DFT results

According to GGA-PBE, Zn₄Se₃S (space group P-43m, #215) has a cell volume per atom of 22.7 Å³/atom. At the PET-OMat-S (machine-learned potential) level, the Hg_Al defect (site 1 of 2) in NbNiAl₂ (space group I-4m2, #119) (substituted fraction x = 1/18) shows a ΔE_sub of 1.72 eV. According to HSE06@PBE, a nanosheet of Bi₃SbSeTe₅ (space group Pm, #6) (2 monolayers) (remark: doubtful) has an E_vac − E_CBM of 4.18 eV. At the GGA-PBE level, the neutral V_Ga defect (site 1 of 3) in InGa₆AlN₈ (space group P-42m, #111) (32-atom simulation cell, with respect to the elemental phases) shows a formation enthalpy of 6.79 eV. At the PET-MAD-S 1.6 (machine-learned potential) level, Ag₂GeS₃ (space group Cmc2₁, #36) shows a formation enthalpy of -0.32 eV per atom. As measured, it has a formation enthalpy of -198 kJ/mol (298 K, EMF). According to HSE, C substituting for N (next to 3 Cr and 3 W) in W2MoCrN4 (space group Cm) (1 in 12) has a maximum local spin moment of 2.382 μ_B. At the PET-OMAD-S (machine-learned potential) level, the Si_Sb defect in B₂SbAs (space group P-4m2, #115) (substituted fraction x = 1/8) shows a ΔE_sub of -0.61 eV. At the GGA-PBEsol level, Nb₃Mo₃Al₂ (space group Pmm2, #25) shows a bulk modulus of 204 GPa. According to GGA-PBEsol, Na₃YIn₂S₆ (space group C2/m, #12) has a formation enthalpy of -1.21 eV per atom. According to PBE+D3, the (110) surface of zinc-blende CdTe (space group F-43m) (14.0 Å film) has an E_vac − E_CBM of 4.14 eV. When CdTe (F-43m) is measured, the electron affinity is 4.28 eV (p-type). According to PBEsol+D3(BJ), the (11-20) AuCu surface (space group P-6m2, #187) (film 4.3 angstroms in thickness) (remark: doubtful) has a DOS within ~0.2 eV of E_F of 0.203 states/eV per atom. According to r²SCAN, the neutral V_Al defect in AlGaN₂ (space group P-4m2, #115) (32-atom simulation cell) (remark: doubtful: the cell, or its vacuum, may be too small for this result) has a total spin magnetic moment of the cell of 1 μ_B and a maximum local spin moment of 0.355 μ_B. According to GGA-PBEsol, ZnPtAs2 (space group R3m) has a cell volume per atom of 21.6 Å³/atom. At the LDA level, the (001) surface of rock-salt MgSe (space group Fm-3m) (13.6 Å film) (remark: doubtful: it includes the strain energy of another functional's geometry) shows a surface energy per unit area of 0.50 J m⁻². According to PET-OMat-S (machine-learned potential), CaNiZnP₂ (space group I-4m2, #119) has an elastic tensor component C44 of 33.23 GPa, a Poisson's ratio (Voigt–Reuss–Hill average) of 0.326, a longitudinal acoustic velocity (polycrystalline average) of 4.810 km s⁻¹, a speed of sound (shear waves, polycrystal) of 2.445 km s⁻¹ and a Debye temperature (elastic) of 324.3 K. According to GGA-PBEsol, LiCuS₂ (space group Pnnm, #58) has an a of 5.843 Å, a b lattice parameter of 6.521 Å, a c lattice constant of 3.359 Å, a calculated density of 3.493 g cm⁻³, an average nearest-neighbor distance of 2.303 Å and a minimum atomic pair distance r_min of 2.223 Å. According to PET-MAD-S 1.6 (machine-learned potential), Bi₂SeSI₂ (space group Pmc2₁, #26) has a Debye temperature (elastic) of 101.6 K. At the PBEsol+U level, BaSrTi2O6 (space group I4mm) (remark: doubtful) shows a cell volume per atom of 12.4 Å³/atom. According to GGA-PBEsol, the (0001) surface of Gd2O3 (space group R-3c) (10.1 Å film) has a surface energy per unit area of 1.37 J m⁻². At the PET-OMat-S (machine-learned potential) level, the (010) W₂Mo surface (space group Fmmm, #69) (film 9.0 angstroms in thickness) shows a surface energy per unit area of 3.06 J m⁻². According to LDA, the (110) fluorite CaF₂ surface (film 9.4 angstroms in thickness) has a valence band maximum below the vacuum level of 6.98 eV. When CaF2 (Fm-3m) is measured, the ionisation energy is 11.96 eV (printed as work function, counted from valence band top). According to GGA-PBE, In₄AlSb₄As (space group P1, #1) has a calculated density of 5.179 g cm⁻³, an average nearest-neighbor distance of 2.697 Å, an a of 6.461 Å, a b lattice parameter of 7.885 Å, a c lattice constant of 7.906 Å and an average distance from Sb to its 4 nearest neighbors of 2.834 Å. At the GGA-PBEsol level, a neutral Y vacancy in YSc2InN4 (space group P2/m) (32-atom cell) shows a mean outward NN displacement Δr around the defect of 0.109 Å and a largest displacement of a host atom of 0.121 Å. According to GGA-PBE, SiC (space group Pm, #6) has a cell volume per atom of 11.0 Å³/atom. Experimentally, SiC (R3m) has a volume of 10.36 Å³/atom (diffraction).